crystal, space group, case, theory, result, experiment
CaY3Ag4, P4/mmm, -, r²SCAN, "resistivity at 300 K of a square wire 8 nm wide in r2SCAN, with any correction for spin-orbit coupling 26.4 μΩ cm; Drude lifetime of the electrons at 300 K in r2SCAN, with any correction for spin-orbit coupling 11.3 fs; phonon-limited resistivity at 77 K by Ziman's formula in r2SCAN, with any correction for spin-orbit coupling 3.75 μΩ cm; plasma energy in r2SCAN, with any correction for spin-orbit coupling 4.91 eV; rise of the phonon-limited resistivity with temperature at 300 K 0.344 % per K; ratio of the highest to the lowest resistivity by direction in r2SCAN, with any correction for spin-orbit coupling 1.04", -
ScTi5N4, C2/m, -, r²SCAN, "resistivity at 300 K of a square wire 8 nm wide in r2SCAN, with any correction for spin-orbit coupling 30.8 μΩ cm; Drude lifetime of the electrons at 300 K in r2SCAN, with any correction for spin-orbit coupling 13.1 fs; phonon-limited resistivity at 77 K by Ziman's formula in r2SCAN, with any correction for spin-orbit coupling 2.91 μΩ cm; plasma energy in r2SCAN, with any correction for spin-orbit coupling 3.06 eV; rise of the phonon-limited resistivity with temperature at 300 K in r2SCAN, with any correction for spin-orbit coupling 0.451 % per K; ratio of the highest to the lowest resistivity by direction in r2SCAN, with any correction for spin-orbit coupling 3.44", -
Ti4MoSe4, I4/m, -, r²SCAN, "resistivity at 300 K of a square wire 8 nm wide in r2SCAN, with any correction for spin-orbit coupling 83.0 μΩ cm; Drude lifetime of the electrons at 300 K in r2SCAN, with any correction for spin-orbit coupling 12.4 fs; phonon-limited resistivity at 77 K by Ziman's formula in r2SCAN, with any correction for spin-orbit coupling 8.34 μΩ cm; plasma energy in r2SCAN, with any correction for spin-orbit coupling 2.43 eV; rise of the phonon-limited resistivity with temperature at 300 K in r2SCAN, with any correction for spin-orbit coupling 0.378 % per K; ratio of the highest to the lowest resistivity by direction in r2SCAN, with any correction for spin-orbit coupling 1.18", -
ScTi2N3, I4/mmm, -, r²SCAN, "resistivity at 300 K of a square wire 8 nm wide in r2SCAN, with any correction for spin-orbit coupling 39.2 μΩ cm; Drude lifetime of the electrons at 300 K in r2SCAN, with any correction for spin-orbit coupling 5.0 fs; phonon-limited resistivity at 77 K by Ziman's formula in r2SCAN, with any correction for spin-orbit coupling 2.77 μΩ cm; plasma energy in r2SCAN, with any correction for spin-orbit coupling 5.77 eV; rise of the phonon-limited resistivity with temperature at 300 K in r2SCAN, with any correction for spin-orbit coupling 0.423 % per K; ratio of the highest to the lowest resistivity by direction 1.02", -
CaAg4Ga2, P42/mnm, -, r²SCAN, "resistivity at 300 K of a square wire 8 nm wide in r2SCAN, with any correction for spin-orbit coupling 27.7 μΩ cm; Drude lifetime of the electrons at 300 K in r2SCAN, with any correction for spin-orbit coupling 10.7 fs; phonon-limited resistivity at 77 K by Ziman's formula in r2SCAN, with any correction for spin-orbit coupling 3.27 μΩ cm; plasma energy in r2SCAN, with any correction for spin-orbit coupling 5.28 eV; rise of the phonon-limited resistivity with temperature at 300 K in r2SCAN, with any correction for spin-orbit coupling 0.347 % per K; ratio of the highest to the lowest resistivity by direction 1.08", -
Ti3ON, R3c, -, r²SCAN, "resistivity at 300 K of a square wire 8 nm wide in r2SCAN, with any correction for spin-orbit coupling 78.1 μΩ cm; Drude lifetime of the electrons at 300 K in r2SCAN, with any correction for spin-orbit coupling 7.0 fs; phonon-limited resistivity at 77 K by Ziman's formula in r2SCAN, with any correction for spin-orbit coupling 5.22 μΩ cm; plasma energy in r2SCAN, with any correction for spin-orbit coupling 3.10 eV; rise of the phonon-limited resistivity with temperature at 300 K in r2SCAN, with any correction for spin-orbit coupling 0.433 % per K; ratio of the highest to the lowest resistivity by direction in r2SCAN, with any correction for spin-orbit coupling 1.19", -
rocksalt ZrN, Fm-3m, -, r²SCAN, "resistivity at 300 K of a square wire 8 nm wide in r2SCAN, with any correction for spin-orbit coupling 20.8 μΩ cm; Drude lifetime of the electrons at 300 K in r2SCAN, with any correction for spin-orbit coupling 4.3 fs; phonon-limited resistivity at 77 K by Ziman's formula in r2SCAN, with any correction for spin-orbit coupling 1.39 μΩ cm; plasma energy in r2SCAN 8.90 eV; rise of the phonon-limited resistivity with temperature at 300 K in r2SCAN, with any correction for spin-orbit coupling 0.421 % per K; ratio of the highest to the lowest resistivity by direction in r2SCAN, with any correction for spin-orbit coupling 1.00", "ZrN (Fm-3m): plasma energy 7.66 eV (film, 295 K, Drude-Lorentz fit to published optical spectra)"
khatyrkite (CuAl2), -, -, r²SCAN, "resistivity at 300 K of a square wire 8 nm wide in r2SCAN, with any correction for spin-orbit coupling 13.6 μΩ cm; Drude lifetime of the electrons at 300 K in r2SCAN, with any correction for spin-orbit coupling 11.5 fs; phonon-limited resistivity at 77 K by Ziman's formula in r2SCAN, with any correction for spin-orbit coupling 0.68 μΩ cm; plasma energy in r2SCAN, with any correction for spin-orbit coupling 8.71 eV; rise of the phonon-limited resistivity with temperature at 300 K in r2SCAN, with any correction for spin-orbit coupling 0.382 % per K; ratio of the highest to the lowest resistivity by direction in r2SCAN, with any correction for spin-orbit coupling 1.04", -
Ba2Al3Si, Pmm2, -, r²SCAN, "resistivity at 300 K of a square wire 8 nm wide in r2SCAN, with any correction for spin-orbit coupling 96.3 μΩ cm; Drude lifetime of the electrons at 300 K 9.0 fs; phonon-limited resistivity at 77 K by Ziman's formula in r2SCAN, with any correction for spin-orbit coupling 15.30 μΩ cm; plasma energy in r2SCAN 2.47 eV; rise of the phonon-limited resistivity with temperature at 300 K in r2SCAN, with any correction for spin-orbit coupling 0.362 % per K; ratio of the highest to the lowest resistivity by direction in r2SCAN, with any correction for spin-orbit coupling 1.77", -
In4AsSe3, I4/mmm, -, r²SCAN, "resistivity at 300 K of a square wire 8 nm wide in r2SCAN, with any correction for spin-orbit coupling 35.8 μΩ cm; Drude lifetime of the electrons at 300 K in r2SCAN, with any correction for spin-orbit coupling 5.0 fs; phonon-limited resistivity at 77 K by Ziman's formula in r2SCAN, with any correction for spin-orbit coupling 5.17 μΩ cm; plasma energy in r2SCAN, with any correction for spin-orbit coupling 6.20 eV; rise of the phonon-limited resistivity with temperature at 300 K in r2SCAN, with any correction for spin-orbit coupling 0.345 % per K; ratio of the highest to the lowest resistivity by direction 1.15", -
LaYZnAl3, R3m, spin-orbit: if heavy, r²SCAN, "resistivity at 300 K of a square wire 8 nm wide in r2SCAN, with any correction for spin-orbit coupling 60.9 μΩ cm", -
ScPd2In4, P4/mmm, -, r²SCAN, "resistivity at 300 K of a square wire 8 nm wide in r2SCAN, with any correction for spin-orbit coupling 39.9 μΩ cm; Drude lifetime of the electrons at 300 K in r2SCAN, with any correction for spin-orbit coupling 10.2 fs; phonon-limited resistivity at 77 K by Ziman's formula 4.90 μΩ cm; plasma energy in r2SCAN, with any correction for spin-orbit coupling 4.51 eV; rise of the phonon-limited resistivity with temperature at 300 K in r2SCAN, with any correction for spin-orbit coupling 0.346 % per K; ratio of the highest to the lowest resistivity by direction in r2SCAN, with any correction for spin-orbit coupling 1.24", -